DFT results

According to PET-OMAD-S (machine-learned potential), ZnTi2Ge3 (space group Amm2, #38) (under biaxial strain of +2% in the (100) plane) has an average volume per atom of 16 A^3/atom.

At the hybrid DFT (HSE06) level, ZrCoSi2 (space group R-3m) shows a N(E) within ~0.2 eV of E_F of 0.411 states/eV per atom, an average Fermi velocity of 5.610 10⁵ m/s, a Voigt–Reuss–Hill shear modulus of 100.9 GPa, a Young's modulus E in the Hill approximation of 255.0 GPa, a stiffness matrix element C11 of 356.0 GPa and a stiffness matrix element C12 of 135.2 GPa.

According to DFT (r2SCAN), K2TeBr4I2 (space group I4/m, #87) has a minimum optical phonon frequency ω_min at the Γ point (imaginary modes negative) of 18.27 cm^-1, an orientationally averaged electronic relative permittivity ε_r,∞ of 4.105, a static refractive index n(0) averaged over directions of 2.026 and a birefringence (n_e − n_o) of 0.178.

At the DFT (PBEsol) level, Sn2GeSi2 (space group R-3m) (-0.8% biaxial strain in the (0001) plane) shows a minimum optical phonon frequency ω_min at the Γ point (imaginary modes negative) of 28.87 cm^-1.

According to MS2, Sc2SrS2Se2 (space group Cccm, #66) has a harmonic average of the effective mass of holes over crystal directions of 1.480 m0.

At the DFT (r2SCAN) level, RbKZnO2 (space group I4mm) shows a mass per unit volume of 3.397 g cm⁻³, a mean NN distance of 2.148 Å, an a of 4.019 Å, a c-axis length of 13.43 Å and a ⟨d⟩ from the Zn site to its 2 NNs of 1.752 Å.

According to DFT (r2SCAN), AuNb3 (space group Cmmm, #65) has a total EPC strength λ of 0.523 and an electron mean free path λ (300 K) of 5.871 nm.

According to DFT (PBEsol), chalcopyrite AgInSe2 (space group I-42d) (-4.5% uniaxial strain along [110]) (remark: without LO-TO splitting) has a highest-frequency Γ mode without LO–TO splitting of 207 cm^-1. Experimentally, unstrained AgInSe2 (I-42d) has a highest zone-centre phonon of 219 cm⁻¹ (single crystal, polarised far-infrared reflectivity at room temperature).